Simulation summary

crystal & symmetry & case & functional & remark & result & experiment \\
\hline
Ba$_2$CuO$_6$Sb & #139 & - & r2SCAN & has imaginary modes & most imaginary phonon frequency -35 cm-1 & - \\
Gd$_{7}$LuO$_{12}$ & I2$_{1}$2$_{1}$2$_{1}$ & at 600 K & r2SCAN & - & lattice thermal conductivity (a) 4.8 W/(m K); lattice thermal conductivity (b) 4.9 W/(m K); lattice thermal conductivity (c) 4.7 W/(m K) & - \\
La$_{4}$MnOS$_{6}$ & P6$_{3}$mc & - & r²SCAN and HSE06 & signs depend on the cell's orientation & piezoelectric strain coefficient (d15) -26.7 pC/N; piezoelectric strain coefficient (d31) 1.7 pC/N; piezoelectric strain coefficient (d33) -7.6 pC/N & - \\
CeSc$_{3}$(BO$_{3}$)$_{4}$ & R32 & - & r²SCAN+U and HSE06 & - & elastic constant (C11) 301 GPa; elastic constant (C12) 158 GPa; elastic constant (C13) 107 GPa; elastic constant (C33) 184 GPa; elastic constant (C44) 45.6 GPa; elastic constant (C14) 32.6 GPa & - \\
chalcopyrite ZnGeAs$_{2}$ & I$\bar{4}$2d & mobile holes (h⁺) & HSE06 with spin–orbit coupling & - & highest power factor over relaxation time (with a coefficient of at least 100 microvolt per K, 300 K) 5.9 ×10¹⁰ W/(m K² s); highest power factor over relaxation time (with a coefficient of at least 100 microvolt per K, 600 K) 26 ×10¹⁰ W/(m K² s); highest power factor over relaxation time (with a coefficient of at least 100 microvolt per K, 900 K) 55 ×10¹⁰ W/(m K² s) & - \\
GdCu$_{2}$O$_{4}$ & C2/c & at 600 K & r2SCAN & - & median free path (heat carriers) 40 nm; median speed (heat carriers) 2.9 km/s; median lifetime (heat carriers) 11 ps & - \\
NaTlAc2Te4 & P2/m & at 300 K & r²SCAN+rVV10 & - & frequency below which heat is carried (50%) 27 cm-1; frequency below which heat is carried (90%) 56 cm-1 & - \\
SrRhF$_{6}$ & P$\bar{1}$ & - & r2SCAN & without LO-TO splitting & highest zone-center phonon frequency 608 cm⁻¹ & - \\
SnSe$_{2}$ & R$\bar{3}$m & at 300 K & r²SCAN+rVV10 & - & lattice thermal conductivity (a) 10 W/(m K); lattice thermal conductivity (b) 10 W/(m K); lattice thermal conductivity (c) 1.8 W/(m K) & SnSe2 (P-3m1): thermal conductivity 6.9 W/(m K) (single crystal, in the basal plane, 300 K, laser flash), thermal conductivity 0.9 W/(m K) (single crystal, along c, 300 K, laser flash) \\
BaSr$_{3}$Ti$_{4}$O$_{12}$ & I4mm & - & r2SCAN & - & Frohlich coupling (hole) 3.1; Frohlich coupling (electron) 2.1 & - \\
BiAsTe$_{3}$ & P2$_{1}$/m & - & HSE06 with spin–orbit coupling & - & undoped Seebeck coefficient (third, 300 K) -439 μV/K; undoped Seebeck coefficient (third, 600 K) -80 μV/K; undoped Seebeck coefficient (third, 900 K) -1 μV/K & - \\
Cu$_{2}$HgSiS$_{4}$ & I$\bar{4}$2m & - & r2SCAN & - & band gap's slope at 300 K -0.31 meV/K; band gap's zero point shift -86 meV; band gap's shift at 300 K -146 meV; band gap's change from 0 to 300 K -60 meV; mean electronic permittivity 8.30 & - \\